formula; symmetry; method; remark; result; experiment
HfZrCu; No. 69; r²SCAN; the magnetic order is undecided; magnetization M 0.05 μ_B/atom; -
NaTaO3; No. 161; r2SCAN+rVV10; -; ΔE_f -2.93 eV atom⁻¹; NaTaO3 (orthorhombic perovskite, Pnma): formation enthalpy -1378 kJ/mol, or -2.856 eV/atom (powder, 298 K, oxide melt solution calorimetry with thermochemical cycle)